Computed values

| Compound | Symmetry | System | measured | Method | Remark | Result |
|---|---|---|---|---|---|---|
| HfZrN2Cl2 | - | sheet | - | HSE06@PBE | - | electron affinity (EA) 3.97 eV |
| ordered W0.5Mo0.5O3 | Pm, #6 | - | - | r²SCAN | doubtful | average electron effective mass 0.71 m0 |
| NbIrSi | Pnma | (100) surface, 12.8 Å film | - | GGA-PBEsol | - | specific surface energy 3.35 J m⁻² |
| KFeSe2 | C2/c, #15 | (001) face, 7.8 Å film | - | GGA-PBE | not the ground state; doubtful | average DOS within approximately ±0.2 eV of the Fermi level 0.507 states/eV per atom |
| RhGe (rhodium germanide) | Pnma, #62 | (001) face, 9.7 Å film | - | r²SCAN | doubtful: it includes the strain energy of another functional's geometry | specific surface energy 1.63 J m⁻² |
| δ-tungsten mononitride | P-6m2, #187 | (11-20) face, 8.5 Å film | - | GGA-PBEsol | - | average DOS within approximately ±0.2 eV of the Fermi level 0.529 states/eV per atom |
| cubic potassium niobate | - | - | KNbO3 (P4mm): volume = 12.98 Å³/atom (diffraction) | GGA-PBE | - | volume 13.1 Å3/atom |
| P | - | sheet, under +0.8% of biaxial strain in its plane | - | GGA-PBE | - | calculated largest energy gap near the Fermi level 0.979 eV; calculated HOMO-LUMO energy gap ΔE_HL 0.979 eV |
| ordered In0.2Ga0.2Al0.6As | R3m, #160 | germanium at the aluminum position (site 3 of 3), 1 in 12 | - | PBE+D3(BJ) | doubtful: it includes the strain energy of another functional's geometry | energy of substitution 1.47 eV |
| MoSeTe | P2_1/m, #11 | 2D slab, 2 layers | - | PBE+D3(BJ) | - | average DOS within approximately ±0.2 eV of the Fermi level 0.341 states/eV per atom |
| TiPBr | P3m1, #156 | neutral missing titanium atom, 27-atom cell | - | r²SCAN | - | calculated largest energy gap near the Fermi level 0.386 eV; calculated HOMO-LUMO energy gap ΔE_HL 0.303 eV |
| HfZrCN | P3m1, #156 | - | - | optB88-vdW | doubtful: it includes the strain energy of another functional's geometry | formation enthalpy -1.38 eV per atom |
| GeSb2S4 | R3m, #160 | neutral antimony-on-germanium antisite, 28-atom cell | - | optB88-vdW | - | calculated largest energy gap near the Fermi level 0.226 eV; calculated HOMO-LUMO energy gap ΔE_HL 0.000 eV |
| CdSnSb2 | R3m, #160 | neutral cadmium-on-antimony antisite (next to 3 Cd and 1 Sn), 28-atom cell | - | GGA-PBEsol | - | average outward breathing displacement of the defect's nearest neighbours 0.002 angstrom; maximum host-atom displacement Δr_max 0.533 angstrom |
| Ge2PBr | Pmn2_1, #31 | - | - | HSEsol | - | calculated electronic band gap 1.54 eV |
| löllingite (iron diarsenide) | - | (100) face, 10.5 Å film | - | GGA-PBEsol | - | electron work function 4.74 eV |
| ordered Hf0.25Zr0.75Se2 | P-3m1, #164 | 2D slab, 2 layers | - | rev-vdW-DF2 | - | electron affinity (EA) 5.42 eV |
| monoclinic KO3Cl | P2_1/m, #11 | (010) face, 11.2 Å film | - | r²SCAN | - | electron affinity (EA) 1.27 eV |
| ordered InTe0.5Se0.5 | Cm, #8 | 2D slab, 1 layer | - | LDA | doubtful | electron affinity (EA) 4.52 eV |
| TaCoSb | F-43m, #216 | neutral missing tantalum atom, 24-atom cell | - | r²SCAN | doubtful | average DOS within approximately ±0.4 eV of the Fermi level 0.518 states/eV per atom |
| tetragonal strontium titanate | I4/mcm, #140 | - | SrTiO3 (Pm-3m): electronic permittivity = 5.8 (powder, infrared reflectivity fit), refractive index = 2.417 (at 580 nm) | GGA-PBE | - | relative permittivity ε_r (electronic contribution, averaged over directions) 6.348; static refractive index n(0) averaged over directions 2.519 |
| Li3LaCSe | P3m1 | (11-20) surface, 4.0 Å film | - | GGA-PBEsol | doubtful: it includes the strain energy of another functional's geometry | specific surface energy 0.69 J m⁻² |
| ordered Sn0.5Si2.5N4 | Pm, #6 | neutral missing nitrogen atom (site 4 of 8), 28-atom cell | - | r²SCAN | doubtful | total magnetic moment per cell 0.499 μB; maximum spin magnetic moment on a single atom 0.067 μB |
| TaNbGa6 | C2/m | neutral H interstitial, 24-atom cell | - | PW91 | - | average DOS within approximately ±0.4 eV of the Fermi level 0.277 states/eV per atom |